CrSi [#198], +1.5% (110) biaxial strain | vdW-DF2 (remark: doubtful: the average over energy may be far from the value at the Fermi level itself, and can even change the other way) | density of states within about 0.2 eV of the Fermi energy 1.089 states/eV per atom
PbHg4S3Se2 [#107] | DFT (LDA) | density of states within about 0.2 eV of the Fermi energy 0.405 states/eV per atom
CsLuCl2Br2 [#160] | DFT (PBEsol) | heat of formation -2.00 eV atom⁻¹
Au2Ag3NiIn2 [#38] | MS-B86bl | density of states within about 0.2 eV of the Fermi energy 0.369 states/eV per atom
KCaPO4 [#14] | hybrid DFT (HSE06) | electron band mass 0.57 m_e
Ta5Nb [P-3m1] | MACE-MPA-0 (machine-learned potential) | c44 33.64 GPa | Poisson's ratio (Hill) 0.422 | vL (polycrystal) 3.951 km/s | S-wave velocity of the polycrystalline material 1.450 km/s | ΘD (elastic) 186.0 K
Sr4MgSe5 [I4/mmm] | MACE-MPA-0 (machine-learned potential) | c44 23.75 GPa | Poisson's ratio (Hill) 0.236 | vL (polycrystal) 4.408 km/s | S-wave velocity of the polycrystalline material 2.591 km/s | ΘD (elastic) 276.7 K
C6H8N2O2 [#14] | HSE06+D3(BJ) | electron band mass 2.55 m_e
C9H8BrNO [#2] | DFT (LDA) (remark: doubtful) | electron band mass 2.80 m_e
NbGeO4 [#82] | DFT (PBEsol) (remark: without LO-TO splitting) | ω_max(Γ) 701 1/cm
Cu7Cd [#225] | DFT (r2SCAN) | atomic volume 12.6 Å³/atom
BaCaSn2O6 [#123] | GW (G0W0@HSE06) | calculated band gap Eg 3.73 eV
Rh4P4Se3S [#146] | hybrid DFT (HSE06) | atomic volume 15.8 Å³/atom
YRu3Si2 [#191], +1% (10-10) biaxial strain | DFT (PBEsol) | E(ε) − E(0) 3.142 meV atom⁻¹ | ⟨σ∥⟩ (tension positive) 3.126 GPa
Ca2MoO5 [#5] | DFT (r2SCAN) | atomic volume 15.1 Å³/atom
MgZnLa2In2 [Immm] | hybrid DFT (HSE06) (remark: without LO-TO splitting) | ω_max(Γ) 236 1/cm
C6H6Se6 [#14], fixed C6H6S6 cell | PBEsol+D3 (remark: doubtful) | electron band mass 1.18 m_e
SnGe3O8 [#12] | GW (G0W0@PBE) | calculated band gap Eg 3.18 eV
MgHf2B6 [#191] | hybrid DFT (HSE06) | density of states within about 0.2 eV of the Fermi energy 0.132 states/eV per atom
NpNi2Si2 [#139] | PBEsol+SOC | density of states within about 0.4 eV of the Fermi energy 1.483 states/eV per atom | largest local spin magnetic moment μ_spin 2.964 μB | maximum absolute site-resolved orbital moment m_orb 2.946 μB
Li6UO6 [#166], +3% (0001) biaxial strain | PBEsol+U+SOC | atomic volume 11.9 Å³/atom [experiment: unstrained Li6UO6 (R-3m): volume = 11.35 Å³/atom (diffraction)]
Sr3Al3Si2VO14 [#150] | mBJ (remark: doubtful) | mh* (harmonic average over directions) 3.266 m_e
Mg5Pd4Fe [P4/mmm] | DFT (LDA) | calculated band gap Eg 0.00 eV
SnPbSeTe [#129], -0.75% (001) biaxial strain | DFT (LDA) (remark: doubtful) | refractive index at 589 nm 4.564 | k (589 nm) 4.698